Simulation summary

Q: What does DFT-PBEsol give for beta-gallium nitride?
A: The average volume per atom is 11 Å³ per atom.
As measured, GaN (P63mc) has a volume of 11.52 Å³/atom (diffraction).

Q: What does SevenNet-l3i5 (machine-learned potential) give for Bi4O4TeSe (space group Cmmm)?
A: The average volume per atom is 20 Å³ per atom.

Task: estimate the SCAN result for Li2PdGa (space group F-43m, cubic).
Answer: average volume per atom 14 Å³ per atom

Q: What does SevenNet-l3i5 (machine-learned potential) give for cadmium tin arsenide (space group R-3m, rhombohedral)?
A: The average volume per atom is 24 Å³ per atom.

Task: estimate the DFT-PBE result for TaNb5Co10C4 (space group P4/m, tetragonal).
Answer: average volume per atom 12 Å³ per atom

Task: estimate the PET-MAD-S 1.6 (machine-learned potential) result for Ga2AlAs3 (space group P3m1, trigonal).
Answer: average volume per atom 23 Å³ per atom

Q: What does MACE-MPA-0 (machine-learned potential) give for W4GeSi7 (space group Pm) (+0.8% biaxial strain in the (001) plane)?
A: The average volume per atom is 14 Å³ per atom.

Q: What does MACE-MPA-0+D3(BJ) (machine-learned potential) give for MgZn2O3 (space group P3m1, trigonal)?
A: The average volume per atom is 12 Å³ per atom.

Q: What does DFT-PBE give for Sr2SnTiO6 (space group P4mm, tetragonal)?
A: The average volume per atom is 13 Å³ per atom.

Task: estimate the EAM (force field) result for AgCuAl (space group C2/m) (-1.5% biaxial strain in the (001) plane) (remark: doubtful: it relaxed to a cell whose proportions differ from the given one's by over 8%).
Answer: average volume per atom 15 Å³ per atom

Task: estimate the PBEsol+U result for Zn2SSe (space group P-4m2, tetragonal).
Answer: average volume per atom 20 Å³ per atom

Q: What does PBE+D3(BJ) give for Mo4SSe5Te2 (space group Pm, monoclinic) (uniaxially strained by -2.25% along [010])?
A: The average volume per atom is 20 Å³ per atom.

Q: What does r2SCAN+rVV10 give for MgY4P4O (space group P-43m, cubic)?
A: The average volume per atom is 21 Å³ per atom.

Q: What does DFT-PBEsol give for cubic perovskite SrNbO3 (uniaxially strained by -2% along [001])?
A: The average volume per atom is 13 Å³ per atom.
Experiment gives unstrained SrNbO3 (Pnma) a volume of 13.07 Å³/atom (diffraction).

Q: What does PET-MAD-S 1.6 (machine-learned potential) give for Ta2CGe (space group R-3m, rhombohedral)?
A: The average volume per atom is 14 Å³ per atom.

Q: What does EAM (force field) give for CuAl (space group P-6m2) (-1.5% uniaxial strain along [0001])?
A: The average volume per atom is 13 Å³ per atom.
Experiment gives unstrained CuAl (C2/m) a volume of 14.03 Å³/atom (diffraction).